First-principles data

Calculations on Pb3(AsO4)2 (lead(II) arsenate) (R-3m) with r2SCAN meta-GGA yield a density of 7.92 g/cm³, an energy above competing phases of 22 meV/atom and a cohesive energy of 4.27 eV/atom. In experiments on Pb3(AsO4)2 (phase not stated), the density is 7.8 g/cm³.
Calculations on Cu2Sb-type dimanganese antimonide with r2SCAN meta-GGA yield a calculated band gap of 0.0 eV.
Calculations on GdWO4Cl (C2/m) with r²SCAN+U yield an energy of formation of -2.8 eV/atom.
With G0W0 from r²SCAN, before the exciton, we obtain for Mo2SeS3 (P3m1) a calculated band gap by G0W0, before the exciton of 1.11 eV.
With r²SCAN+U, we obtain for Mo2ScO6 (P21) a free energy of adsorbed OH of 0.03 eV, an overpotential of oxygen evolution of 1.32 V, a free energy of the step from OH to O of 0.59 eV and a distance from 1.6 eV of the free energy of the step from OH to O of 1.01 eV.
With r²SCAN, against HSE06's band edges, we obtain for a Sn dopant on a Ga site (Sn_{Ga}) in GaBe2CuS4 (I-42m) a defect's donor level, below the conduction-band bottom of 1.42 eV, a defect's acceptor level, above the valence-band top of 2.38 eV and a defect's deepest level, from the nearer band edge of 1.42 eV.
Calculations on the (210) surface of DyAl3 (Pm-3m) with r2SCAN meta-GGA yield a surface energy of 1.2 J/m2.
With r2SCAN meta-GGA, we obtain for Zn5Mo (Immm) an energy of formation of 0.0 eV/atom.
Calculations on CaI2 (calcium iodide) (P-3m1) with a hybrid's calculation of manganese's light (HSE06 ΔSCF on r²SCAN+U's structure, scaled to measurement) yield an energy of Mn²⁺'s emission of 1.994 eV.
With r²SCAN, harmonic, we obtain for Pt7Sc (Fm-3m) a lowest optical phonon at Γ (negative if imaginary) by r2SCAN of 82 cm⁻¹, a highest phonon at Γ without the LO shift by r2SCAN of 218 cm⁻¹, a lowest phonon among the waves that double the cell (negative if imaginary) by r2SCAN of 55 cm⁻¹, a most imaginary phonon (negative, or 0 if there is none) by r2SCAN of 0 cm⁻¹, a top of the phonon spectrum by r2SCAN of 240 cm⁻¹ and a mean phonon frequency by r2SCAN of 127 cm⁻¹.
Calculations on Cu4NdSi2 (Cmmm) with r2SCAN meta-GGA yield a volume of 15 Å³/atom.
With r2SCAN meta-GGA, we obtain for Al4Hf3C6 (R-3m) a surface energy of the lowest termination of the easiest face at the C-rich limit of 1.17 J/m² and a work function of the lowest termination of the easiest face at the C-rich limit of 4.15 eV.
With r²SCAN+U, we obtain for mullite-type Mn2SmO5 a bulk modulus of 174 GPa.
With rev-vdW-DF2, we obtain for SbTe2 (C2/m) a volume of 34 Å³/atom.
Calculations on AlSiCN (Pmn21) with r²SCAN+rVV10 (remark: no self-trapped carrier was found) yield a hole self-trapping energy of 0.00 eV.
With r2SCAN meta-GGA, we obtain for a (0001)-oriented Zr3N surface (P63/mmc) (slab: large) an adsorption energy of CO by r2SCAN of -3.668 eV.
With r2SCAN meta-GGA, we obtain for Na2Pt3In (R-3m) a volume of 19 Å³/atom.
With r2SCAN meta-GGA, we obtain for In3AgSb2Te2 (P-4m2) a calculated band gap of 0.1 eV.
Calculations on TlBiSe2 (thallium bismuth selenide) (R-3m) with r2SCAN meta-GGA yield a net moment of 0.0 μB/atom.
With r2SCAN meta-GGA, we obtain for a (110)-oriented HgBaGeTe4 surface (Ama2) a surface energy of 0.2 J/m2.
With r²SCAN+rVV10, we obtain for Sn4P2S (R-3m) an energy of formation of -0.1 eV/atom.
Calculations on a (105)-oriented TiY2N surface (Immm) with r2SCAN meta-GGA yield a work function of 2.9 eV.
With r2SCAN meta-GGA, we obtain for Pd5CrAs (P4/mmm) an energy of formation of -0.3 eV/atom.
Calculations on a (01-2)-oriented RuSn11Ba4O16 surface (P1) with r2SCAN meta-GGA yield a surface energy of 0.4 J/m2.
Calculations on Na2Ba6Ni (Fm-3m) with r2SCAN meta-GGA yield a density of 3.18 g/cm³, an energy above competing phases of 22 meV/atom, a cohesive energy of 2.11 eV/atom and a states at Fermi level of 0.80 per eV per atom.
With r²SCAN+rVV10, we obtain for GaZn2CuS4 (I-42m) a density of 4.32 g/cm³, an energy above competing phases of 3 meV/atom and a cohesive energy of 3.69 eV/atom.
Calculations on a (100)-oriented rock-salt zirconium carbide surface (slab: large) with the study of adsorption in BEEF-vdW (on RPBE's structures) yield a spread of the adsorption energy of O over BEEF-vdW's ensemble of 0.13 eV, a spread of the adsorption energy of OH over BEEF-vdW's ensemble of 0.33 eV and a spread of the adsorption energy of O less that of OH over BEEF-vdW's ensemble of 0.27 eV.
Calculations on Pd4Mo (R-3m) with r²SCAN+rVV10 yield a volume of 15 Å³/atom.
With r²SCAN+rVV10, we obtain for SnSr2 (Pnma) a shear modulus of 17 GPa and a Young's modulus of 41 GPa.
Calculations on LaYSc2Te6 (P21/c) with r²SCAN+rVV10 yield a volume of 32 Å³/atom.
With r²SCAN+rVV10, we obtain for HgPt2S3 (P-3m1) a net moment of 0.0 μB/atom.
Calculations on Li4UO5 (I4/m) with HSE06 hybrid DFT yield a calculated least direct gap of 4.11 eV.